barite (barium sulphate) by r2SCAN+D3(BJ)-ATM → volume 14.4 Å³ per atom [lab value: volume 14.45 Å³/atom (diffraction)]
HfIrCuAl in F-43m, No. 216 by r2SCAN → volume 15.3 Å³ per atom
Sn2LaBi3Pb2O12 in R3, No. 146 by PBEsol → density 8.408 g/cm³, mean distance to the nearest neighbour 2.156 Å, lattice constant a 5.841 Å, lattice constant c 32.28 Å, mean distance from Bi to its 3 nearest neighbours 2.342 Å, mean distance from La to its 3 nearest neighbours 2.397 Å
MnPd8 in I4/mmm, No. 139, (110)-oriented surface, 11.6 Å thin film by HSE06 (remark: doubtful: it includes the strain energy of another functional's geometry) → surface energy 1.49 J/m²
In2AlN3 in I-4m2 by HSE06 → volume 13.6 Å³ per atom
Mn8Co3NiAl4 in P-43m by PBEsol+DMFT → largest lasting moment of a d shell in the paramagnet 2.435 μB, largest instantaneous moment of a d shell 2.890 μB
TlNiO3 (thallium nickelate) in Pnma, No. 62, (001)-oriented surface, 7.8 Å thin film by r2SCAN → density of states within about 0.2 eV of the Fermi level 0.141 states/eV per atom, spin polarisation near the Fermi level 81.85 %, largest spin moment on one atom 1.017 μB
MgCdZn2O4 in I-4, P substituting for O, 1 in 16 by SOGGA (remark: doubtful) → net spin moment of the cell 0.332 μB, largest spin moment on one atom 0.092 μB